{"formula": "Se", "sg": "P3₁21", "case": "under biaxial strain of +2.4% in the (0001) plane, other dimensions fixed", "observed": "unstrained Se (P3221): smallest direct gap = 1.95 eV (at an unstated temperature)", "xc": "PBE+D3(BJ)", "calculated direct gap Eg,dir [eV]": 0.618}
{"formula": "AuAsP2O7", "sg": "C2", "case": "on the lattice of AuSbP2O7", "xc": "DFT (PBEsol)", "calculated direct gap Eg,dir [eV]": 2.247}
{"formula": "rock-salt AgCl", "case": "+1.5% isotropic strain within the (110) plane", "observed": "unstrained AgCl (Fm-3m): smallest direct gap = 5.1 eV (roughly, at an unstated temperature, from the absorption edge)", "xc": "HSE06@PBE", "calculated direct gap Eg,dir [eV]": 4.085}
{"formula": "Zn₆SeSTe₄", "sg": "C222", "xc": "HSE06@PBE", "calculated direct gap Eg,dir [eV]": 1.897}